hybrid DFT (HSE06) run on PbSeO4 in I4_1/a finished: calculated minimum direct band gap = 4.67 eV, calculated SOC-corrected band gap = 4.19 eV, calculated direct band gap with SOC = 4.37 eV [lab value: PbSeO4 (P21/c): band gap 4.3 eV (powder, diffuse reflectance)]
DFT (r2SCAN) run on Dy6Ni2Ga in Immm finished: 4p orbital population per Ga atom (occupied states) = 2.5, band center ε_4p − E_F of occupied Ga states = -1.79 eV